With PET-OMAD-S (machine-learned potential), we obtain for Al2As4BGa (space group Amm2, No. 38) a formation energy of -0.2 eV per atom.
Experiment gives KNbO3 (orthorhombic, Amm2) a thermal conductivity of 4 W/(m K). With r2SCAN, we obtain for potassium niobate (space group R-3, No. 148) a lowest optical phonon at the zone centre (negative if imaginary) of 116.8 cm⁻¹, a mean lattice thermal conductivity at 300 K of 4.028 W/(m K), a lattice thermal conductivity across the c axis at 300 K of 4.923 W/(m K), a lattice thermal conductivity along the c axis at 300 K of 2.237 W/(m K) and a mean lattice thermal conductivity at 300 K with a single isotope of each element of 4.035 W/(m K).
Calculations on Al2CuGaLa (space group Imm2, No. 44) with PBEsol yield a longitudinal speed of sound in a polycrystal of 5.289 km/s, a transverse speed of sound in a polycrystal of 3.085 km/s and an elastic Debye temperature of 382.1 K.
Calculations on Al4CuPtY2 (space group Amm2, No. 38) with HSE06 yield a density of states within about 0.2 eV of the Fermi level of 0.206 states/eV per atom.
Calculations on C3NbTa4W (space group P3m1, No. 156) with PBEsol yield a calculated band gap of 0.0 eV.
With revTPSS, we obtain for BiCsF6Rb2 (space group R3, No. 146) (remark: doubtful: it includes the strain energy of another functional's geometry) a formation energy of -2.6 eV per atom.
Calculations on AlCoNiTi (space group F-43m, No. 216) with r2SCAN yield a volume of 13 Å³ per atom.
Calculations on silver(II) fluoride (space group P21/c, No. 14) (+1% (001) biaxial strain, out-of-plane dimension fixed) with PET-OMat-S (machine-learned potential) yield an energy relative to the unstrained cell of 0.837 meV/atom and a mean in-plane stress, positive in tension of 0.801 GPa.
Calculations on AlSc2Zn (space group P4/mmm, No. 123) with HSE06 yield a volume of 19 Å³ per atom.
Calculations on Au3Sn (space group Pmmn, No. 59) with LDA yield a density of states within about 0.2 eV of the Fermi level of 0.250 states/eV per atom.
Calculations on Ca3GeO8Sr3 (space group C2/m, No. 12) ((001) biaxial strain, ε = -3%) with r2SCAN yield a longest distance from Ca to its first shell of neighbours of 2.520 Å and a strain normal to the (001) plane of 1.788 %.
With HSE12s, we obtain for TaNbSi2C4 (space group P3m1) an elastic constant C33 of 426.7 GPa, an elastic constant C44 of 64.00 GPa, a Poisson's ratio (Hill average) of 0.290, a longitudinal speed of sound in a polycrystal of 7.464 km/s, a transverse speed of sound in a polycrystal of 4.062 km/s and an elastic Debye temperature of 586.9 K.
Calculations on Pd2Pt (space group P-3m1, No. 164) with r2SCAN yield a density of states within about 0.4 eV of the Fermi level of 1.600 states/eV per atom.
With PBEsol, we obtain for CdSe3TeZn3 (space group R3m, No. 160) (lattice parameters set to MgZn3Se3Te values) a lowest optical phonon at the zone centre (negative if imaginary) of 29.39 cm⁻¹.
Calculations on AuBrO2Sr2 (space group R-3m, No. 166) with SG4 yield a calculated smallest direct gap of 2.548 eV.
With PBEsol, we obtain for MoNV (space group Imma, No. 74) a formation energy of -0.7 eV per atom.
In experiments on CdF2 (Fm-3m), the shear modulus is 33 GPa, the C11 is 184 GPa (cubic), the C12 is 67 GPa (cubic), the C44 is 22 GPa (fluorite, single crystal, 295 K) and the Poisson's ratio is 0.36 (fluorite, 295 K, Hill average of single-crystal constants, ultrasonic pulse). Calculations on fluorite cadmium fluoride with PET-OMAD-S (machine-learned potential) yield a shear modulus (Hill average) of 28.43 GPa, a Young's modulus (Hill average) of 78.27 GPa, an elastic constant C11 of 175.2 GPa, an elastic constant C12 of 71.22 GPa, an elastic constant C44 of 18.52 GPa and a Poisson's ratio (Hill average) of 0.377.
With PBEsol, we obtain for AsBiLu4PSb (space group P2/m, No. 10) an elastic Debye temperature of 249.2 K.
Calculations on CLa2N2O2 (space group P-3m1, No. 164) with LDA (remark: doubtful) yield a mean electron effective mass of 1.52 electron masses.
As measured, unstrained CdTe (F-43m) has a volume of 34.01 Å³/atom (diffraction). With r2SCAN, we obtain for cinnabar-type cadmium telluride ((10-10) biaxial strain, ε = +2.4%) a volume of 32 Å³ per atom.
With SevenNet-l3i5+D3(BJ) (machine-learned potential), we obtain for Lu2CCl2 (space group R-3m) (at 3 GPa) a volume of 19 Å³ per atom.
Calculations on TiAl2 (space group Cmmm) with LDA yield a density of states within about 0.2 eV of the Fermi level of 0.438 states/eV per atom.
With MS-PBEl, we obtain for AsBaFe2P (space group I4mm, No. 107) (+0.75% axial strain in the [100] direction) a calculated band gap of 0.0 eV.
With r2SCAN, we obtain for Ag3CaGa2 (space group Cmmm, No. 65) ((001) biaxial strain, ε = -1%) (remark: without LO-TO splitting) a highest zone-center phonon frequency of 234 cm⁻¹.
With r2SCAN, we obtain for Cu2MgSi2Sr (space group P-3m1, No. 164) (lattice parameters set to SrMgPt2Si2 values) a resistivity from phonons at 300 K (in the basal plane) of 18.00 μΩ cm, a resistivity from phonons at 300 K (along c) of 35.19 μΩ cm, an electron-phonon coupling constant λ of 0.424 and an electrons' mean free path at 300 K of 7.883 nm.
With PBEsol, we obtain for Zr3N2 (space group R-3m) (at 4.5 GPa) a volume of 14 Å³ per atom.
Calculations on Ba2BrSb (space group R-3m, No. 166) with PBE0 yield a calculated smallest direct gap of 2.300 eV.
Calculations on CN2O2Y2 (space group P63/mmc, No. 194) with PBEsol yield a volume of 14 Å³ per atom.
Calculations on TaAuAl (space group P63/mmc) with LDA yield a calculated band gap of 0.0 eV.
Experiment gives unstrained SrO (Fm-3m) a volume of 17.19 Å³/atom (298 K, diffraction). With PBEsol, we obtain for rocksalt strontium oxide ((001) biaxial strain, ε = +0.8%) a volume of 17 Å³ per atom.
Calculations on PbS6Sn5 (space group C2/m, No. 12) with MACE-MPA-0 (machine-learned potential) yield a lowest optical phonon at the zone centre (negative if imaginary) of -58.42 cm⁻¹.
With PBEsol, we obtain for V3SnC2 (space group P63/mmc) a bulk modulus of 198 GPa.